At the GFN1-xTB (tight binding) level, C3Si2 (R3m) (+1.5% biaxial strain in the (0001) plane, other dimensions held) shows a calculated Eg^dir of 1.237 eV. According to PBE0, ordered Si0.5Ge0.5 (P-6m2) (+0.8% (0001) biaxial strain) has a calculated Eg^dir of 1.684 eV. Measurements on unstrained InGaZnO4 (R-3m) find a band gap of 3.5 eV (single crystal). According to WC, IGZO (InGaZnO4) (R3m) (+1.6% (0001) biaxial strain) has a calculated Eg^dir of 1.008 eV. Measurements on ZnS (F-43m) find a band gap of 3.6 eV (sphalerite, at Γ). At the HSE06 level, zinc-blende ZnS shows a calculated Eg^dir of 3.467 eV. At the AM05 level, ordered PbZr0.5Ti0.5O3 (P4mm) (under biaxial strain of +1.6% in the (001) plane, other dimensions fixed) shows a calculated Eg^dir of 2.079 eV. According to PBE0@PBE, TaNbO5 (Pmm2) (+5.4% shear strain between [010] and [100]) has a calculated Eg^dir of 5.273 eV. At the HSE06 level, monoclinic NaOH (P21/m) shows a calculated Eg^dir of 4.853 eV. Experimentally, unstrained KI (rocksalt, Fm-3m) has a band gap of 6.0 eV. According to LDA, KI (Fm-3m) (-1% uniaxial strain along [110]) has a calculated Eg^dir of 3.682 eV. Experimentally, unstrained GeS0.5Se0.5 (alloy, Pnma) has a smallest direct gap of 1.38 eV (polarised absorption and photoreflectance). According to GW (G0W0@PBE), ordered GeS0.5Se0.5 (P2_1/m) (-1.5% [010] uniaxial strain) has a calculated Eg^dir of 1.333 eV. In the lab, Ga0.5In0.5N (alloy, wurtzite, P63mc) shows a band gap of 1.75 eV (film, 295 K, optical absorption). At the GW (G0W0@PBE) level, ordered Ga0.5In0.5N (P3m1) shows a calculated Eg^dir of 0.901 eV. When SiO2 (P42/mnm) is measured, the optical gap is 8.75 eV (single crystal, 290 K, optical absorption threshold). At the PBEsol level, silicon dioxide (SiO2) (P6_222) shows a calculated Eg^dir of 5.654 eV. According to AM05, GeSi2O6 (C2) (+0.5% (100) biaxial strain) has a calculated Eg^dir of 4.595 eV. According to HSE06, normal spinel magnesium orthotitanate (Fd-3m) (at 10 GPa) has a calculated Eg^dir of 6.517 eV. At the WC level, Pb3S2Se (I4/mmm) shows a calculated Eg^dir of 0.327 eV. At the GW (G0W0@PBE) level, Sc2Ge2O5 (P-3m1) shows a calculated Eg^dir of 1.487 eV. According to r²SCAN, Li5AgO2S (P4/mmm) (-0.75% uniaxial strain along [100]) has a calculated Eg^dir of 2.923 eV. Experimentally, unstrained AlSb (F-43m) has a smallest direct gap of 2.22 eV. According to mBJ+SOC, aluminum antimonide (AlSb) (with the lattice vectors of GaSb) has a calculated Eg^dir of 2.192 eV. As measured, Si (phase not stated) has a smallest direct gap of 3.4 eV (4.2 K, at Γ point). At the HSE06 level, hexagonal diamond silicon (P6_3/mmc) shows a calculated Eg^dir of 1.780 eV. According to SCAN, HfSi5C6 (P3m1) has a calculated Eg^dir of 1.413 eV. At the PBEsol level, In2Al3N5 (R3m) (+2% biaxial strain in the (0001) plane, other dimensions held) shows a calculated Eg^dir of 0.935 eV. At the PBE level, ordered Mg0.25Hg0.25Zn0.5O (P3m1) (shear strain of +4.5% between the [0001] and [1-100] directions) (remark: doubtful: the gap is so narrow that the bands may be crossed or inverted) shows a calculated Eg^dir of 0.126 eV. At the GW (G0W0@PBE) level, zuktamrurite (iron diphosphide) (+3% (001) biaxial strain) shows a calculated Eg^dir of 0.889 eV. According to GLLB-SC, ordered Cd0.875Zn0.125S (P3m1) has a calculated Eg^dir of 2.486 eV. At the HSE06@PBE level, GaB5N3P3 (P-6m2) (at 1.5 GPa) shows a calculated Eg^dir of 0.929 eV. According to PBE+D3(BJ), Mg2AsI (R3m) (-1.5% (0001) biaxial strain) has a calculated Eg^dir of 0.839 eV. At the PBEsol level, a 2D form of ordered Hf0.75Zr0.25Se2 shows a calculated Eg^dir of 0.544 eV. At the r²SCAN level, TiSiC2 (P63mc) (on the lattice of HfSiC2) shows a calculated Eg^dir of 1.502 eV. According to r²SCAN, a 2D form of VReSe2S2 (uniaxially strained in-plane by +1%, normal to a shortest lattice vector) has a calculated Eg^dir of 1.248 eV. When Zn3P2 (P42/nmc) is measured, the band gap is 1.5 eV (tetragonal, direct). At the PBE level, tetragonal zinc phosphide shows a calculated Eg^dir of 0.298 eV. At the HSE06@PBE level, BaNCTeCl (P2_1/m) shows a calculated Eg^dir of 3.570 eV. At the revPBE+SOC level, Ba2LaTaO6 (R-3) (at 4 GPa) shows a calculated Eg^dir of 3.822 eV. At the HSE06@PBE level, ordered GaSe0.5S0.5 (P-6m2) (-0.8% [11-20] uniaxial strain) shows a calculated Eg^dir of 1.845 eV.